Computed values

- IrCuGa2 in P4/mmm, fixed IrCuAl2 cell: DFT-PBEsol theoretical energy gap 0.0 eV
- L21 TiNi2Sn: revTPSS theoretical energy gap 0.0 eV; vs observed: band gap 0 eV (Heusler, a metal, no gap)
- K2Te in Fm-3m, (001) plane strained biaxially by -2%: DFT-r2SCAN theoretical energy gap 2.6 eV
- zinc-blende GaAs in F-43m, +2.25% shear deformation between [110] and [001]: rVV10 (remark: doubtful: the gap is so narrow that the bands may be crossed or inverted) theoretical energy gap 0.1 eV; vs observed: unstrained GaAs (cubic, F-43m): band gap 1.4 eV (298 K)
- rock-salt CaS, (111) plane strained biaxially by +1.6%: GW (G0W0@LDA) theoretical energy gap 4.1 eV; vs observed: unstrained CaS (Fm-3m): band gap 4.41 eV
- LiMgN in F-43m: DFT-PBEsol theoretical energy gap 2.4 eV; vs observed: LiMgN (alloy, Fm-3m): band gap 3.2 eV (photoacoustic spectroscopy)
- wurtzite BeO: DFT (LDA) theoretical energy gap 8.0 eV; vs observed: band gap 10.59 eV (wurtzite)
- Li2O in Fm-3m, at 9 GPa: HSE06@PBE theoretical energy gap 6.9 eV; vs observed: Li2O (Fm-3m) at ambient pressure: band gap 8.0 eV (single crystal)
- LuN2 in Fm-3m: DFT-PBE theoretical energy gap 0.0 eV
- TaWNb2 in Fm-3m, fixed TaWMo2 cell: DFT (LDA) theoretical energy gap 0.0 eV
- GaAlN2 in R3m: HSE06@PBE theoretical energy gap 4.0 eV
- 3C-SiC in F-43m, uniaxial strain ∥ [111]: +3%: GW (G0W0@PBE) theoretical energy gap 2.1 eV; vs observed: unstrained SiC (3C, F-43m): band gap 2.4 eV (indirect, low temperature)
- Li3Sb in Fm-3m: DFT-PBEsol theoretical energy gap 0.7 eV; vs observed: band gap 1.25 eV (β)
- KI in Fm-3m: GW (G0W0@PBE) theoretical energy gap 6.1 eV; vs observed: band gap 6.3 eV (direct)
- cubic BN, ε = +3.6% along [001], all other strain components zero: GW (G0W0@PBE) theoretical energy gap 5.7 eV; vs observed: unstrained BN (zincblende, F-43m): band gap 6.4 eV (300 K, indirect)
- Al2AsP in P-4m2: DFT-PBEsol theoretical energy gap 1.1 eV
- rock-salt ScS in Fm-3m, ε = +2.4% along [001], all other strain components zero: DFT-r2SCAN theoretical energy gap 0.0 eV; vs observed: unstrained ScS (Fm-3m): band gap 0 eV (metallic, no gap)
- NbSiAs in P4/nmm: DFT-PBE theoretical energy gap 0.0 eV; vs observed: band gap 0 eV (a metal, no gap)
- SiGe in P-6m2, (10-10) plane strained biaxially by -3.6%: WC theoretical energy gap 0.0 eV; vs observed: Si0.5Ge0.5 (alloy, amorphous): optical gap 1.45 eV (film, hydrogenated a-Si,Ge:H, about 50 at.% Ge, glow discharge, Tauc plot)
- TaNbMo2 in P2/m: optB88-vdW theoretical energy gap 0.0 eV
- cubic TiC, (110)-plane biaxial strain: +1.6%, cell clamped out of plane: DFT-r2SCAN theoretical energy gap 0.0 eV
- CsHgBr3 in Pm-3m: PW91 theoretical energy gap 0.0 eV; vs observed: CsHgBr3 (trigonal noncentrosymmetric, P32): band gap 3.0 eV (powder, UV-vis diffuse reflectance)
- HfMoVC2 in R3m: LDA (VWN) theoretical energy gap 0.0 eV
- antiperovskite K3AuO: HSE06@PBE theoretical energy gap 1.9 eV
- antifluorite Mg2Ge in Fm-3m: HSE06@PBE theoretical energy gap 0.5 eV; vs observed: band gap 0.54 eV (antifluorite, 298 K)
- zinc-blende InAs in F-43m, under an applied pressure of 3 GPa: DFT-HSE06 theoretical energy gap 0.5 eV; vs observed: InAs (sphalerite, F-43m) at ambient pressure: band gap 0.36 eV (at Γ)
- KLiS in P4/nmm: PBE0@PBE theoretical energy gap 5.0 eV
- GeC in R-3m: PBE+D3(BJ) theoretical energy gap 0.5 eV
- α-GaN, fixed AlN cell: DFT (LDA) theoretical energy gap 2.5 eV; vs observed: unstrained GaN (wurtzite, P63mc): band gap 3.5 eV
- Zr4CN3 in Pm-3m: DFT-r2SCAN theoretical energy gap 0.0 eV
- Ba2NCl in R-3m: DFT-HSE06 theoretical energy gap 1.9 eV
- IrCuAl2 in P-6m2, fixed AgCuAl2 cell: DFT-r2SCAN theoretical energy gap 0.0 eV